PBEsol run on BaSrMo2O6 (Fm-3m) finished: lattice constant a = 7.980 Å, density = 6.704 g/cm³, mean distance to the nearest neighbour = 2.160 Å
PBEsol run on CoFe (Pm-3m), under uniaxial strain of +2% in the [111] direction finished: density of states within about 0.2 eV of the Fermi level = 0.751 states/eV per atom, spin polarisation near the Fermi level = -63.60 %, largest spin moment on one atom = 2.703 μB, energy relative to the unstrained cell = 4.321 meV/atom, uniaxial stress, positive in tension = 6.442 GPa; vs lab value: unstrained CoFe (CuZn type, Pm-3m): ordered moment 3 μB (for Fe, ordered state)
PBE run on 2H-silicon carbide (P63mc), ε_biax = +1% in the (0001) plane, all other strains zero (remark: without LO-TO splitting) finished: highest zone-center phonon frequency = 804 cm-1; vs lab value: unstrained SiC (3-layer polytype, F-43m): highest zone-centre phonon 795 cm⁻¹ (Raman)
PBEsol run on Ni4SiGe3 (Pm), +1% biaxial strain in the (010) plane finished: density of states within about 0.2 eV of the Fermi level = 0.333 states/eV per atom
PBE+D3(BJ) run on SnGeSi6O16 (C2), biaxial ε_∥ = +1%, (010) plane finished: mean electron effective mass = 0.79 m_e
PBE+D4 run on Zn2SSe (P-4m2) finished: bulk modulus = 70 GPa
PBEsol run on cubic barium titanate, in the PbTiO3 lattice finished: calculated band gap = 1.85 eV; vs lab value: unstrained BaTiO3 (Pm-3m): band gap 3.41 eV (thermal gap from high-temperature equilibrium conductivity (above 600 C), conductivity minimum vs PO2)
r²SCAN run on Sn2PtSSe5, 2D sheet, under an in-plane biaxial strain of +3% (remark: doubtful) finished: ionization energy = 6.25 eV
PBE run on GeSiO4 (C2), at 12 GPa finished: mean electron effective mass = 0.51 m_e
LDA run on YInAlN3 (Imm2) (remark: doubtful: it includes the strain energy of another functional's geometry) finished: formation energy = -1.27 eV/atom
SevenNet-l3i5 (machine-learned potential) run on LaRu3GeSi (P63/mmc) finished: lowest optical phonon at the zone centre (negative if imaginary) = -53.59 cm⁻¹
PET-OMat-S+D3(BJ) (machine-learned potential) run on InSb3SeTe5 (Pm) finished: formation energy = -0.19 eV/atom
GFN1-xTB (tight binding) run on Pb2SeTe (R-3m), -1% biaxial strain in the (0001) plane finished: lowest optical phonon at the zone centre (negative if imaginary) = -43.27 cm⁻¹
rigid-ion Morse (force field) run on Ba2ZrTiO6 (Fm-3m), biaxial ε_∥ = +1.5%, (001) plane finished: volume = 13.9 Å³/atom
r²SCAN run on In6AlGaS8 (Amm2), biaxial ε_∥ = -2.4%, (010) plane finished: energy relative to the unstrained cell = 5.971 meV/atom, mean in-plane stress, positive in tension = -1.536 GPa
BLYP run on calcite-type scandium borate (R-3c) finished: mean electron effective mass = 1.57 m_e